Be3(AsO4)2·2H2O (C2/c): theory against experiment

Volume: calculated: r2SCAN+rVV10 9.6 Å³/atom; r2SCAN 9.87 Å³/atom | lab: 9.80 Å³/atom (120 K, diffraction)